Computed values

Formula & Space group & System & Functional & Remark & Result & experimental value \\
\hline
K4CdP2 & R-3m & uniaxial [11-20] strain of -1.6% & PBEsol & doubtful & direction-averaged optical dielectric constant 4.976; long-wavelength index of refraction (isotropic average) 2.231 & - \\
ferroelectric NaNO2 & - & - & PBE & - & direction-averaged optical dielectric constant 2.261; long-wavelength index of refraction (isotropic average) 1.504 & refractive index 1.344 (at 589 nm, least principal value) \\
LiH & Fm-3m & +2% biaxial strain parallel to (001), zero out-of-plane strain & PBE & - & direction-averaged optical dielectric constant 4.358; long-wavelength index of refraction (isotropic average) 2.087; birefringence (ne − no) -0.035 & unstrained LiH (Fm-3m): electronic permittivity 3.61, refractive index 1.9847 (at 589.2 nm, 298 K, prism refraction) \\
AlBP2 & P-4m2 & - & PBE & doubtful & direction-averaged optical dielectric constant 9.863 & - \\
Sr2HfTiO6 & Amm2 & - & PBE & - & direction-averaged optical dielectric constant 4.912; long-wavelength index of refraction (isotropic average) 2.216 & - \\
zinc-blende AlP & F-43m & 1.5 GPa & RPBE+D3 & - & direction-averaged optical dielectric constant 7.942; long-wavelength index of refraction (isotropic average) 2.818; birefringence (ne − no) 0.000 & AlP (F-43m) at ambient pressure: electronic permittivity 7.54; AlP (zincblende, F-43m) at ambient pressure: refractive index 3.027 (300 K) \\
PbSb2O6 & P-31m & - & PBEsol & - & direction-averaged optical dielectric constant 4.584; long-wavelength index of refraction (isotropic average) 2.141; birefringence (ne − no) -0.058 & refractive index 2.092 (at 589 nm, in the basal plane, immersion in Cargille liquids) \\
GaN & P63/mmc & - & LDA & - & direction-averaged optical dielectric constant 8.547; long-wavelength index of refraction (isotropic average) 2.924; birefringence (ne − no) 0.124 & GaN (P63mc): electronic permittivity 5.3; GaN (wurtzite, P63mc): refractive index 2.3 (infrared) \\
SrTiO3 & P4mm & - & PBEsol & - & direction-averaged optical dielectric constant 6.263; long-wavelength index of refraction (isotropic average) 2.502; birefringence (ne − no) -0.030; softest optical mode frequency at q = 0 (negative if unstable) -37.16 cm-1 & SrTiO3 (cubic perovskite, Pm-3m): electronic permittivity 5.1 (single crystal, ellipsometry), refractive index 2.38 (at 633 nm, 298 K); SrTiO3 (phase not stated): size of the birefringence 0.001 (single crystal, 99% 18O-substituted, ferroelectric, approximate low-temperature maximum, zero field, rotating analyzer) \\
ordered Si2.5Ge0.5C2 & I-4 & - & PBE & doubtful & direction-averaged optical dielectric constant 9.725; long-wavelength index of refraction (isotropic average) 3.118 & - \\
MgTe & F-43m & - & PBEsol & - & direction-averaged optical dielectric constant 5.648; long-wavelength index of refraction (isotropic average) 2.377; birefringence (ne − no) 0.000 & - \\
alpha-quartz BeF2 & P3121 & - & PBEsol & - & direction-averaged optical dielectric constant 1.783; long-wavelength index of refraction (isotropic average) 1.335; birefringence (ne − no) 0.003 & BeF2 (amorphous): refractive index 1.275 (at 589 nm) \\
SiC & P3m1 & - & PBE+D3(BJ) & - & direction-averaged optical dielectric constant 7.039; long-wavelength index of refraction (isotropic average) 2.653; birefringence (ne − no) 0.040 & SiC (moissanite, P63mc): size of the birefringence 0.043 (synthetic); SiC (phase not stated): electronic permittivity 6.7 (approximate), refractive index 2.68 \\
AlN & F-43m & at 3 GPa & r²SCAN & - & direction-averaged optical dielectric constant 4.235 & AlN (zinc blende, F-43m) at ambient pressure: electronic permittivity 4.2 \\
TiO2 & P4_2/nmc & - & LDA & - & direction-averaged optical dielectric constant 8.098; long-wavelength index of refraction (isotropic average) 2.846; birefringence (ne − no) -0.447 & TiO2 (anatase, I41/amd): refractive index 2.55 (in air); TiO2 (rutile, P42/mnm): electronic permittivity 7.3 (square of refractive index), size of the birefringence 0.287 (at 589 nm) \\
GaAl2BAs4 & Pmm2 & - & PBEsol & doubtful & direction-averaged optical dielectric constant 11.87; long-wavelength index of refraction (isotropic average) 3.446 & - \\